formula & symmetry & system & method & remark & result & expt. \\
\hline
In$_2$RbCsBr$_6$ & No. 8 & - & TASK & - & theoretical direct band gap 3.813 eV & - \\
HgLi$_2$Br$_4$ & No. 121 & at p = 1 GPa & r2SCAN & - & theoretical direct band gap 2.798 eV & - \\
Sc2AlN3 & Immm & - & GW (G₀W₀@HSE06) & - & theoretical direct band gap 3.175 eV & - \\
wurtzite boron monophosphide & - & (10-10) plane strained biaxially by +0.5% & HSE06 & - & theoretical direct band gap 3.621 eV & BP (F-43m): smallest direct gap = 4.25 eV (film, photo- and electroreflectance) \\
AlScN$_2$ & No. 123 & (001) plane strained biaxially by +0.8% & HSE06 & - & theoretical direct band gap 1.834 eV & - \\
Ru$_2$ZrSi & No. 225 & under uniaxial strain of -3% in the [001] direction, other dimensions fixed & GW (G₀W₀@r²SCAN) & - & theoretical direct band gap 0.750 eV & - \\
Al4CN2O & I-42m & at 9 GPa & DD-r²SCANH & - & theoretical direct band gap 4.354 eV & - \\
Ag$_3$SiF$_7$ & No. 8 & (100) in-plane biaxial strain of +4.5%, no out-of-plane cell relaxation & HSE06 & - & theoretical direct band gap 3.380 eV & - \\
ZnMgO$_2$ & No. 164 & at p = 5 GPa & HSE06 & - & theoretical direct band gap 3.887 eV & ZnMgO2 (alloy, P63mc): band gap = 4.5 eV (film) \\
Al$_2$La$_2$O$_2$Se$_3$S & No. 26 & - & HISS & - & theoretical direct band gap 2.893 eV; hole effective mass (harmonic mean over directions) 0.490 m₀; modulus of rigidity (Hill average) 44.16 GPa; Young's modulus E in the Hill approximation 112.4 GPa; Poisson's ratio (Hill) 0.273; isotropic aggregate V$_P$ 5.105 km/s & - \\
Sc$_2$Sr$_3$O$_5$S & No. 123 & (001) plane strained biaxially by +0.75% & PBEsol & - & theoretical direct band gap 3.436 eV & - \\
zinc pyroarsenate & No. 15 & - & r2SCAN & doubtful: two programs disagree under PBEsol & theoretical direct band gap 2.781 eV & - \\
Al$_5$GaPAs$_5$ & No. 156 & - & HSE06 & - & theoretical direct band gap 2.157 eV & - \\
Zn$_5$CdO$_6$ & No. 156 & - & DD-PBE0 & - & theoretical direct band gap 1.931 eV & - \\
Al$_2$MgSe$_4$ & No. 121 & (001) in-plane biaxial strain of +3%, no out-of-plane cell relaxation & GW (G₀W₀@r²SCAN) & - & theoretical direct band gap 3.594 eV & - \\
Mg$_2$CaSb$_2$ & No. 164 & (0001) plane strained biaxially by +1% & PBEsol & - & theoretical direct band gap 1.156 eV & - \\